First-principles data

According to PET-OMAD-S (machine-learned potential), Sr2Zn3HgAl4 (Amm2) has a V/N of 21 A^3/atom. At the rev-vdW-DF2 level, cinnabar-type HgSe (P3221) shows a V/N of 27 A^3/atom. In the lab, HgSe (F-43m) shows a volume of 27.98 Å³/atom (diffraction). According to PET-OMat-S (machine-learned potential), Ag4Cd2Si2Se7S (Pm) has a V/N of 26 A^3/atom. According to r²SCAN, InGa4SbP4 (Cm) has a V/N of 23 A^3/atom. According to r²SCAN+D3(BJ)-ATM, K3RbAg2Bi2 (Pm) has a V/N of 36 A^3/atom. At the vdW-DF2 level, SrHfV2O8 (C2/m) ([001] axis strained uniaxially by +0.75%) shows a V/N of 16 A^3/atom. At the HSE06 level, Cu2SnS3 (Cmc21) shows a V/N of 20 A^3/atom. Experimentally, Cu2SnS3 (Cc) has a volume of 20.11 Å³/atom (diffraction). According to PBEsol, As2O3 (P31c) (at 10 GPa) has a V/N of 11 A^3/atom. When As2O3 (P21/c) at ambient pressure is measured, the volume is 15.41 Å³/atom (diffraction). According to HSE06, Na3VS3Se (R3m) has a V/N of 41 A^3/atom. According to r²SCAN+rVV10, Zr6Ag3Al2In (Cmmm) has a V/N of 20 A^3/atom. According to r²SCAN, MgLaCuP2 (P3m1) (ε_biax = -2.4% in the (11-20) plane) has a V/N of 20 A^3/atom. At the r²SCAN level, Cd7S4TeSe2 (Cm) shows a V/N of 28 A^3/atom. According to BEEF-vdW, CsAlSe3 (Cc) has a V/N of 36 A^3/atom. At the r²SCAN-L level, C49 ZrSi2 shows a V/N of 17 A^3/atom. In experiments on it, the volume is 16.79 Å³/atom (diffraction). According to r²SCAN, BaCuAgSnGe (Imm2) has a V/N of 24 A^3/atom. At the rSCAN level, wurtzite SiGe (P63mc) (4 GPa) shows a V/N of 21 A^3/atom. According to HISS, Pd2InF8 (C2/m) ([010] axis strained uniaxially by +1%) has a V/N of 14 A^3/atom. At the rev-vdW-DF2 level, S (Cmme) (4 GPa) shows a V/N of 21 A^3/atom. Experimentally, S (Fddd) at ambient pressure has a volume of 25.76 Å³/atom (298 K, diffraction). At the HISS level, MgHg3ZnTe5 (R3m) (6 GPa) shows a V/N of 30 A^3/atom. According to r²SCAN, TlLaF4 (P4/mmm) has a V/N of 18 A^3/atom. At the MACE-MPA-0 (machine-learned potential) level, Hf2ZrTiO8 (Cmmm) shows a V/N of 12 A^3/atom. According to PET-OMAD-S (machine-learned potential), zircon-type ScPO4 has a V/N of 10 A^3/atom. Measurements on it find a volume of 10.43 Å³/atom (diffraction). According to PET-OMat-S (machine-learned potential), CoSi2 (Cmce) has a V/N of 13 A^3/atom. In the lab, CoSi2 (Fm-3m) shows a volume of 12.87 Å³/atom (diffraction). According to PBEsol, TaNb4Mo (Cmmm) (+2% uniaxial strain along [100]) has a V/N of 17 A^3/atom.